Calculated properties

Calculations on the (110) facet of InSb-I (film 11.5 angstroms in thickness) with r2SCAN yield a theoretical band gap of 0.8 eV. When bulk InSb (ZnS type, F-43m) is measured, the band gap is 0.17 eV (298 K).
Calculations on the (100) facet of Ti₂CSi in Pmn2₁ (film 7.5 angstroms in thickness) with r2SCAN+rVV10 yield a theoretical band gap of 0.0 eV.
Calculations on Cd2SSe in P3m1 with HSE06@PBE yield a theoretical band gap of 1.5 eV.
With PBE, we obtain for the Ir-Co-Ni compound IrCo₂Ni in P2₁/m a theoretical band gap of 0.0 eV.
Calculations on tetradymite Bi₂Te₂S with HSE06 yield a theoretical band gap of 0.7 eV. In the lab, it shows a band gap of 0.22 eV (polycrystal, from the Seebeck coefficient against temperature).
Calculations on a sheet of Ta3MoSe5S3 with PBE yield a theoretical band gap of 0.0 eV.
With HSE06@PBE, we obtain for the (001) surface of stishovite (SiO2) in P42/mnm (4.0 Å film) a theoretical band gap of 3.8 eV. Experiment gives bulk SiO2 (P42/mnm) an optical gap of 8.75 eV (single crystal, 290 K, optical absorption threshold).
Calculations on the (101) facet of lanthanum iron silicide (LaFeSi) in P4/nmm (film 10.5 angstroms in thickness) with PW91 (remark: doubtful) yield a theoretical band gap of 0.0 eV.
With HSE03, we obtain for yttrium chloride (YCl₃) in C2/m a theoretical band gap of 5.7 eV.
Calculations on the (110) facet of tetragonal GeO₂ (film 9.4 angstroms in thickness) with HSE06@PBE yield a theoretical band gap of 2.9 eV. Experimentally, bulk GeO2 (rutile, P42/mnm) has a band gap of 4.68 eV.
With PBE+D3(BJ), we obtain for a sheet of InGaS2 in R3m (3 layers) (remark: doubtful) a theoretical band gap of 1.2 eV.
With PBE0@PBE, we obtain for ordered Mg₀.₆Zn₀.₄O in Immm a theoretical band gap of 5.0 eV.
Calculations on 1T-NbS2 in P-3m1 with PBE+D3(BJ) yield a theoretical band gap of 0.0 eV. Experimentally, NbS2 (2H, P63/mmc) has a band gap of 0 eV (a metal, no gap).
With HSE06@PBE, we obtain for a nanosheet of PbBrI in P3m1 (2 layers thick) a theoretical band gap of 3.2 eV.
With HSE06@PBE, we obtain for the (11-20) surface of In2GaAlN4 in P3m1 (5.1 Å film) a theoretical band gap of 1.5 eV.
Calculations on the (001) surface of tetragonal WSi2 in I4/mmm (15.6 Å film) with BLYP yield a theoretical band gap of 0.0 eV. Measurements on WSi2 (hexagonal, P6222) find a band gap of 0.4 eV (film, from temperature dependence of resistivity, resistivity versus temperature).